{"formula": "Sr8O7(O2)", "sg": "Immm, No. 71", "xc": "r²SCAN", "average volume per atom [Å3/atom]": 17.0}
{"formula": "Cr3Nb9S16", "sg": "C2/m, No. 12", "xc": "r²SCAN", "average volume per atom [Å3/atom]": 17.5}
{"formula": "Tl2S", "sg": "Cmce, No. 64", "xc": "r2SCAN+rVV10", "average volume per atom [Å3/atom]": 29.5, "measured": "Tl2S (R3): volume 28.71 Å³/atom (diffraction)"}
{"formula": "ordered K1.5Na0.5Ge2O3", "sg": "R3, No. 146", "xc": "r²SCAN", "average volume per atom [Å3/atom]": 17.6}
{"formula": "TiW4N6", "sg": "C2221, No. 20", "xc": "r²SCAN", "average volume per atom [Å3/atom]": 10.5}
{"formula": "HfSiS", "sg": "P4/nmm, No. 129", "xc": "r²SCAN", "average volume per atom [Å3/atom]": 16.6, "measured": "volume 16.52 Å³/atom (diffraction)"}
{"formula": "La4FeAl3O12", "sg": "R-3c", "xc": "r2SCAN+U", "average volume per atom [Å3/atom]": 11.2}
{"formula": "Zn7BeTeSe7", "sg": "P1, No. 1", "xc": "r²SCAN", "average volume per atom [Å3/atom]": 22.6}
{"formula": "Ga18Al17Ge2As35", "sg": "P1, No. 1", "xc": "r²SCAN", "average volume per atom [Å3/atom]": 22.9}
{"formula": "Ba23SnMo8O48", "sg": "P1, No. 1", "xc": "r2SCANh", "average volume per atom [Å3/atom]": 16.5}
{"formula": "Cs2LiSbCl6", "sg": "Fm-3m", "xc": "r2SCAN+rVV10", "average volume per atom [Å3/atom]": 28.3}
{"formula": "Li8Sr2Al2Sb2Se5", "sg": "R-3m, No. 166", "xc": "r²SCAN", "average volume per atom [Å3/atom]": 22.6}